First-principles data

According to r2SCAN, tetragonal Cs2 Mg1 Sn1 Te4 (No. 121) has a volume of 40 Å³/atom. According to r2SCAN+rVV10, trigonal indium sesquitelluride (In2Te3) (No. 156) has a volume of 37 Å³/atom. Experimentally, In2Te3 (F-43m) has a volume of 35.18 Å³/atom (diffraction). According to r2SCAN, hexagonal Au1 Bi1 Sr1 (No. 187) has a volume of 31 Å³/atom. When Au1 Bi1 Sr1 (P63/mmc) is measured, the volume is 28.80 Å³/atom (diffraction). At the rev-vdW-DF2 level, trigonal zirconium(IV) molybdate (ZrMo2O8) (No. 164) (-1% uniaxial strain along [1-100]) (remark: doubtful: it relaxed to a cell whose proportions differ from the given one's by over 8%) shows a volume of 16 Å³/atom. When unstrained ZrMo2O8 (C2/c) is measured, the volume is 13.00 Å³/atom (diffraction). At the r2SCAN+rVV10 level, hexagonal Mo2 Se8 Ta1 Ti1 (No. 187) shows a volume of 22 Å³/atom. According to HSE06, AgAuCdSiSe4 (I-4) has a volume of 26 Å³/atom. At the r2SCAN+rVV10 level, cubic N1 V4 (No. 221) (-0.5% biaxial strain in the (110) plane) shows a volume of 12 Å³/atom. At the PET-MAD-S 1.6 (machine-learned potential) level, YNi2B2 (Fddd) (-1% uniaxial strain along [001]) (remark: doubtful: it relaxed to a cell whose proportions differ from the given one's by over 8%) shows a volume of 12 Å³/atom. At the HSE06 level, Co2WAl2 (I4/mmm) (remark: doubtful) shows a volume of 14 Å³/atom. According to PBEsol, monoclinic Al4 Cu1 Ni3 (No. 10) has a volume of 12 Å³/atom. According to PBEsol+D3(BJ), tetragonal Ag1 Bi1 Cu1 (No. 139) has a volume of 19 Å³/atom. At the HSE06 level, tetragonal Al4 Rh1 Sc1 Sn1 (No. 123) (-0.5% biaxial strain in the (100) plane) shows a volume of 18 Å³/atom. At the LDA level, TiS (P-6m2) (at 16 GPa) shows a volume of 13 Å³/atom. Experiment gives TiS (R-3m) at ambient pressure a volume of 14.86 Å³/atom (diffraction). According to EAM (force field), orthorhombic Al6 Co6 Ti1 (No. 71) (remark: doubtful: it relaxed to a cell whose proportions differ from the given one's by over 8%) has a volume of 15 Å³/atom. According to LDA, CuInGaTe4 (P222) has a volume of 30 Å³/atom. At the MS-B86bl level, cubic calcium monotelluride (CaTe) (No. 221) (at 0.5 GPa) shows a volume of 31 Å³/atom. In the lab, CaTe (Fm-3m) at ambient pressure shows a volume of 31.93 Å³/atom (diffraction).